DFT results

TlC4O2F2 (space group P-1) / PBEsol / unit cell dimension a: 3.723 Å / lattice parameter b: 6.854 Å / c lattice constant: 10.10 Å / crystal density: 4.353 g/cm^3 / average nearest-neighbor distance ⟨dNN⟩: 1.483 Å; vs experimental value: a = 3.718, b = 6.76, c = 10.202 Å (293 K, X-ray diffraction, on the paper's own axes)
C10H5F5Fe (space group P21/m) / HSE06+D3 / unit cell dimension a: 6.726 Å / lattice parameter b: 10.52 Å / crystal density: 1.997 g/cm^3 / average nearest-neighbor distance ⟨dNN⟩: 1.244 Å / interaxial angle β in the conventional cell: 111.6 deg / shortest H nearest-neighbour distance: 1.077 Å; vs experimental value: a = 6.632, b = 10.479, c = 7.011 Å (single crystal, 100 K, single-crystal X-ray diffraction, on the paper's own axes)
HfZrTi2S4Se4 (space group C2/m), at 2 GPa / r2SCAN+D3(BJ) / unit cell dimension a: 11.55 Å / lattice parameter b: 7.112 Å / c lattice constant: 8.405 Å / crystal density: 5.304 g/cm^3 / average nearest-neighbor distance ⟨dNN⟩: 2.491 Å / shortest Se nearest-neighbour distance: 2.550 Å
Sn4Ge4SeSTe6 (space group P-1), +1.2% biaxial strain in the (001) plane / r2SCAN / unit cell dimension a: 7.531 Å / lattice parameter b: 8.647 Å / c lattice constant: 8.602 Å / crystal density: 5.957 g/cm^3 / average nearest-neighbor distance ⟨dNN⟩: 2.891 Å / shortest S nearest-neighbour distance: 2.851 Å
HfNi3P4PdTi2 (space group Pm), ε_biax = +1% in the (001) plane / r2SCAN / unit cell dimension a: 6.214 Å / lattice parameter b: 3.659 Å / c lattice constant: 6.935 Å / crystal density: 7.168 g/cm^3 / average nearest-neighbor distance ⟨dNN⟩: 2.346 Å / shortest Pd nearest-neighbour distance: 2.390 Å
C6Cl2N2S4 (space group P21/c), P = 4 GPa / r2SCAN+D3(BJ) / unit cell dimension a: 3.510 Å / lattice parameter b: 7.513 Å / c lattice constant: 15.20 Å / crystal density: 2.509 g/cm^3 / average nearest-neighbor distance ⟨dNN⟩: 1.486 Å / shortest S nearest-neighbour distance: 1.626 Å; vs experimental value: C6Cl2N2S4 (P21/c): a = 3.85, b = 7.958, c = 15.528 Å (293 K, X-ray diffraction, on the paper's own axes)
ordered In0.4Al0.6As0.2Sb0.8 (space group R3m) / r2SCAN / unit cell dimension a: 4.412 Å / c lattice constant: 53.95 Å / crystal density: 4.780 g/cm^3 / average nearest-neighbor distance ⟨dNN⟩: 2.642 Å
Si3Sr2 (space group Cmcm), ε_biax = -2.4% in the (001) plane / r2SCAN / unit cell dimension a: 4.659 Å / lattice parameter b: 25.07 Å / c lattice constant: 4.093 Å / crystal density: 3.605 g/cm^3 / average nearest-neighbor distance ⟨dNN⟩: 2.716 Å / shortest Si nearest-neighbour distance: 2.333 Å; vs experimental value: unstrained Si3Sr2 (phase not stated): density 3.197 g/cm³ (X-ray)